Computed values

According to PBEsol, ordered Sc₀.₂₅Ga₀.₂₅Al₀.₅N (P4̄2m) has a hole mass (harmonic mean over directions) of 2.810 m_e, a shear modulus (Hill average) of 76.95 GPa, a Young's modulus (Hill average) of 202.1 GPa, an elastic constant C11 of 238.7 GPa and an elastic constant C12 of 148.3 GPa.
According to LDA, Al4AsS3 (I4/mmm) has a formation energy of -0.68 eV per atom.
According to LDA, MgZn5 (R32) has a density of states within about 0.2 eV of the Fermi level of 0.238 states/eV per atom.
At the SCAN level, Ni₂PdTaGe₂ (P4mm) (remark: doubtful: it includes the strain energy of another functional's geometry) shows a formation energy of -0.35 eV per atom.
At the PBEsol level, LiAg2SbS4 (I-4) (+0.5% uniaxial strain along [110]) (remark: without LO-TO splitting) shows a highest zone-center phonon frequency of 368 cm⁻¹.
At the PBEsol level, shirokshinite (K₀.₅Na₀.₅MgSi₂O₅F) (-3% uniaxial deformation along [100]) shows a static dielectric constant of 7.0.
According to HISS, ZrNbRu (I4mm) has a density of states within about 0.2 eV of the Fermi level of 0.273 states/eV per atom, a mean Fermi velocity of 7.760 10⁵ m/s, a shear modulus (Hill average) of 111.0 GPa, a Young's modulus (Hill average) of 281.3 GPa, an elastic constant C11 of 392.3 GPa and an elastic constant C12 of 98.01 GPa.
In the lab, ZnS (P63mc) shows a volume of 19.81 Å³/atom (4-layer polytype, diffraction). According to r2SCAN, 4H-ZnS has a volume of 19.6 Å³ per atom.
At the HSE06 level, NbSi₂ (Cmcm) (+2.4% (001) biaxial strain) shows a lowest optical phonon at the zone centre (negative if imaginary) of 90.15 cm⁻¹.
According to PET-OMat-S (machine-learned potential), Cs2MnI5Br (I4mm) has an elastic constant C44 of 5.24 GPa, a Poisson's ratio (Hill average) of 0.262, a longitudinal speed of sound in a polycrystal of 1.685 km/s, a transverse speed of sound in a polycrystal of 0.957 km/s and an elastic Debye temperature of 90.08 K.
At the PBEsol level, ordered In₀.₅Ga₀.₅VAs₂ (Amm2) shows a net magnetic moment of 0.49 μB per atom.
At the LDA level, MoZn7 (Fm-3m) shows a density of states within about 0.2 eV of the Fermi level of 0.304 states/eV per atom.
According to PET-MAD-S 1.6 (machine-learned potential), Ga₆P₃Sb₂As (Cm) has a bulk modulus of 64 GPa.
When unstrained SnHgCu2Se4 (tetragonal, I-42m) is measured, the band gap is 0.17 eV. According to HISS, stannite SnHgCu₂Se₄ (+1.5% uniaxial deformation along [110]) has a calculated smallest direct gap of 0.765 eV, an energy relative to the unstrained cell of 1.337 meV/atom and a uniaxial stress, positive in tension of 1.124 GPa.
At the PBEsol level, ScYSe₂O₆F₂ (Pm) shows a volume of 15.3 Å³ per atom.
At the PBEsol level, CsLiHgSe2 (I-4m2) shows a formation energy of -0.92 eV per atom.
At the HISS level, Ti₂Ge (I4/mmm) shows a calculated band gap of 0.00 eV.
According to PBEsol, ordered CaMg₀.₅Cd₀.₅O₂ (Cmmm) has a volume of 12.4 Å³ per atom.
According to PET-OMAD-S (machine-learned potential), ordered Mg₀.₁₂₅Hg₀.₈₇₅S₀.₁₂₅Se₀.₈₇₅ (P3m1) has a bulk modulus of 50 GPa.
At the MACE-MPA-0 (machine-learned potential) level, WNb2 (P-1) (on the lattice of WMo2) (remark: without LO-TO splitting) shows a highest zone-center phonon frequency of 305 cm⁻¹.
According to PBEsol+DMFT, InNbTa₂ (P4/mmm) has a calculated band gap of 0.00 eV.
At the PBEsol level, BeMg₂S₃ (Cc) (sheared by +3% between the [010] and [001] axes) shows a lowest optical phonon at the zone centre (negative if imaginary) of 91.14 cm⁻¹, a mean electronic relative permittivity of 4.603 and a long-wavelength refractive index (mean over directions) of 2.146.
At the MS-PBEl level, SrCaNi2Zn (Imm2) shows a formation energy of -0.07 eV per atom.
At the PBEsol level, CuAuAgSbSe₄ (I4̄) shows a bulk modulus of 63 GPa.